First-principles data

[DFT-PBEsol] ordered Al₀.₆In₀.₄As (space group Imm2) (remark: doubtful): static εr = 13.6
[BLYP] PbCaF₆ (space group Fm3̄m), at p = 4 GPa: static εr = 5.8
[DFT-PBEsol] LiH (space group R3m), -4.5% biaxial strain in (0001), no Poisson relaxation: static εr = 11.5 [lab value: unstrained LiH (Fm-3m): static permittivity = 13.2 (298 K, lithium-6 isotope)]
[r2SCAN+D3(BJ)] Ba4Sr2ZrO8 (space group I4/mmm): static εr = 30.4
[DFT-PBEsol] AlLaF₆ (space group Fm3̄m): static εr = 5.8
[DFT-PBEsol] ordered Mg₀.₅Zn₀.₅Se₀.₇₅Te₀.₂₅ (space group R3m) (remark: doubtful): static εr = 9.2
[DFT-PBEsol] Ba4RhAsCl2 (space group P2/m) (remark: doubtful): static εr = 26.8
[DFT-PBEsol] ordered RbSi₀.₅Ge₀.₅H₃ (space group Pm): static εr = 7.0
[DFT-r2SCAN] tetragonal ZnP₂, (001) in-plane biaxial strain of +3%: static εr = 10.3 [lab value: unstrained ZnP2 (P21/c): static permittivity = 10.1 (along b)]
[DFT-PBEsol] NaC₂O₂ (space group C2/m): static εr = 5.7
[DFT-PBEsol] Mg6Te5S (space group Pm): static εr = 8.1
[DFT-r2SCAN] CdS (space group R3m): static εr = 8.9 [lab value: CdS (wurtzite, P63mc): static permittivity = 8.7 (298 K, clamped)]